Calculated properties

According to r2SCAN meta-GGA, Y2In2S (space group R-3m) (+2% biaxial strain in the (0001) plane) has a strain normal to the (0001) plane of -1.327 %.
At the HSE06 hybrid DFT level, Mn2FeSn (space group F-43m) shows a magnetic moment of 2.84 μB/atom. Experimentally, Mn2FeSn (alloy, P63/mmc) has a saturation moment per atom of 1.045 μB (5 K, neutron powder diffraction).
At the r2SCAN meta-GGA level, FePt2Sb (space group I4/mmm) shows a lowest optical phonon at the zone centre (negative if imaginary) of 22.30 cm⁻¹.
According to OFR2, hexagonal Sb₂Te (space group P3̄m1) (-0.75% biaxial strain in the (10-10) plane) has a density of states within about 0.2 eV of the Fermi level of 0.071 states/eV per atom.
According to HSE06 hybrid DFT, SrMgZn2Si2 (space group P-3m1) has a volume of 20.4 Å³/atom.
At the r²SCAN+D3(BJ) level, Ti2PS2 (space group C2/m) shows a density of states within about 0.4 eV of the Fermi level of 0.424 states/eV per atom.
According to HSE06 hybrid DFT, RuLaGeSi₂ (space group Fmm2) has a volume of 18.5 Å³/atom.
According to DFT (PBEsol), Zn₃Mg₃S₄Se₂ (space group P4mm) (remark: doubtful: the gap is so narrow that the bands may be inverted) has an electron effective mass of 0.27 m_e.
According to MACE-MPA-0 (machine-learned potential), Al₃NiPtIr (space group P4mm) has a shear modulus (Hill average) of 57.29 GPa, a Young's modulus (Hill average) of 157.4 GPa, an elastic constant C11 of 259.6 GPa, an elastic constant C12 of 169.7 GPa, an elastic constant C13 of 196.1 GPa and an elastic constant C33 of 224.0 GPa.
At the r2SCAN meta-GGA level, SnZrYC (space group P3̄m1) shows a density of states within about 0.2 eV of the Fermi level of 0.377 states/eV per atom.
According to B3LYP, chalcopyrite CuInS2 (space group I-42d) (-1% biaxial strain in the (100) plane) has a volume of 22.5 Å³/atom. Experimentally, unstrained CuInS2 (I-42d) has a volume of 21.04 Å³/atom (diffraction).
According to HSE06 hybrid DFT, GaInN₂ (space group R3̄m) (at 3 GPa) has a theoretical smallest direct gap of 1.927 eV. Experimentally, In0.5Ga0.5N (alloy, wurtzite, P63mc) has a band gap of 1.75 eV (film, 295 K, optical absorption).
According to SevenNet-0 (machine-learned potential), Ti3Ir2CuGa2Al (space group Amm2) has a bulk modulus of 130 GPa.
At the DFT (PBEsol) level, Ge5HfN8 (space group R-3m) shows a theoretical band gap of 0.90 eV.
According to r²SCAN+D3(BJ)-ATM, GaPO2Se2 (space group P1) has a hole mass (harmonic mean over directions) of 1.003 m_e.
At the r2SCAN meta-GGA level, RaB₂H₆ (space group R3m) shows a lattice constant a of 5.087 Å, a lattice constant c of 14.41 Å, a density of 3.912 g/cm³ and a mean distance to the nearest neighbour of 1.414 Å.
At the HSEsol level, MoIr (space group P4/mmm) shows a density of states within about 0.4 eV of the Fermi level of 0.394 states/eV per atom.
At the r2SCAN meta-GGA level, AgTi₂B₂ (space group Cmmm) shows a lattice constant a of 3.028 Å, a lattice constant b of 11.88 Å, a lattice constant c of 3.303 Å, a density of 6.292 g/cm³ and a mean distance to the nearest neighbour of 2.129 Å.
According to PET-MAD-S 1.6 (machine-learned potential), Al5N2P3 (space group R3m) has an elastic constant C44 of 55.59 GPa, a Poisson's ratio (Hill average) of 0.262, a Vickers hardness (empirical estimate) of 8.970 GPa, a longitudinal speed of sound in a polycrystal of 8.349 km/s, a transverse speed of sound in a polycrystal of 4.740 km/s and an elastic Debye temperature of 621.8 K.
At the MS-PBEl level, InWZr₂ (space group P4/mmm) shows a formation energy of -0.18 eV/atom.
At the HSE06 hybrid DFT level, Cu₂MgBaP₂ (space group P3̄m1) shows a volume of 18.8 Å³/atom.
At the PET-MAD-S 1.6 (machine-learned potential) level, AgZrMg (space group P6₃/mmc) shows a volume of 19.5 Å³/atom.
At the r2SCAN meta-GGA level, NiHf₆Ge₂ (space group P6̄2m) (-1% uniaxial strain along [0001]) shows a density of states within about 0.2 eV of the Fermi level of 0.752 states/eV per atom, an energy relative to the unstrained cell of 0.716 meV/atom and a uniaxial stress, positive in tension of -1.061 GPa.
At the r2SCAN meta-GGA level, AlAgS₂ (space group P3m1) (+3% biaxial strain in the (0001) plane) shows a volume of 19.2 Å³/atom. In the lab, unstrained AlAgS2 (P3m1) shows a volume of 18.14 Å³/atom (diffraction).
At the OFR2 level, MgAu2AgAl2 (space group P-3m1) shows a density of states within about 0.2 eV of the Fermi level of 0.227 states/eV per atom.
According to HSE06 hybrid DFT, Al₂In₂AsN₃ (space group P3m1) (remark: doubtful: it includes the strain energy of another functional's geometry) has a formation energy of -0.46 eV/atom.
At the r2SCAN meta-GGA level, Pb₂Li₂S₃ (space group C2/m) shows a lowest optical phonon at the zone centre (negative if imaginary) of 42.60 cm⁻¹.
At the r2SCAN meta-GGA level, RhBa₄AsBrCl (space group P2/m) (-1% uniaxial strain along [010]) shows a lattice constant a of 8.028 Å, a lattice constant b of 4.591 Å, a lattice constant c of 8.219 Å, a density of 4.880 g/cm³, a mean distance to the nearest neighbour of 3.187 Å and a shortest distance from Rh to its first shell of neighbours of 3.061 Å.
According to PET-OMat-S (machine-learned potential), SnNi₂In (space group P4/mmm) has a bulk modulus of 113 GPa.
According to DFT (PBEsol), Ru₂Ni₂Sr₂Si₃Ge (space group C2) (-0.75% biaxial strain in the (001) plane) has a volume of 16.9 Å³/atom.
At the DFT (PBEsol) level, Al₃InAs₄ (space group Pmm2) shows a theoretical smallest direct gap of 1.180 eV.
At the DFT-LDA level, MgYNS (space group R3̄m) (remark: doubtful: it includes the strain energy of another functional's geometry) shows a formation energy of -1.54 eV/atom.